In experiments on CaSiN2 (Pbca), the optical gap is 4.16 eV (orthorhombic, powder, diffuse reflection spectrum).
Task: estimate the HSE06 with spin-orbit coupling result for CaSiN2 (space group Pbca) (on the r2SCAN structure).
Answer: calculated smallest valence-to-conduction band separation at the same k-point 4.75 eV

As measured, ErSi2 (P6/mmm) has a = 3.79, c = 4.085 Å (AlB2 type).
Task: estimate the rev-vdW-DF2 result for erbium silicide (ErSi2) (space group P6/mmm, #191).
Answer: lattice parameter along the a axis 4.087 Å and unit-cell edge length c 3.833 Å

Experimentally, TlBr (Pm-3m) has a smallest direct gap of 3.02 eV (CsCl structure, 4.2 K, X6+ to X6-).
Q: What does r2SCAN0 give for B2 TlBr?
A: The calculated smallest valence-to-conduction band separation at the same k-point is 3.53 eV.

Experiment gives AgCl (Fm-3m) a longitudinal speed of sound of 3.114 km/s (rock salt, 295 K, Hill average of single-crystal elastic constants, ultrasonic pulse), a transverse speed of sound of 1.206 km/s (rock salt, 300 K, Hill average of single-crystal constants, ultrasonic pulse) and a Debye temperature of 161 K (single crystal, from elastic constants).
Q: What does r2SCAN give for rock-salt AgCl (space group Fm-3m, #225)?
A: The longitudinal wave velocity vl is 3.32 km/s, the transverse sound velocity is 1.22 km/s and the ΘD is 147 K.

When Tl6SI4 (P4/mnc) is measured, the band gap is 2.04 eV.
Q: What does HISS give for Tl6SI4 (space group P4/mnc, #128) (lattice parameters and atomic positions from r2SCAN+rVV10)?
A: The calculated VBM–CBM gap is 2.14 eV.

Task: estimate the optB88-vdW result for L21 Ru2MnSi.
Answer: volume 12.9 Å3/atom

Q: What does HSE06 give for Li2PbGeS4 (space group I-42m, #121)?
A: The calculated smallest valence-to-conduction band separation at the same k-point is 3.10 eV.

Measurements on WSe2 (P63/mmc) find a = 3.286 Å (2H).
Task: estimate the r2SCANh result for 2H-WSe2.
Answer: lattice parameter along the a axis 3.303 Å and unit-cell edge length c 13.731 Å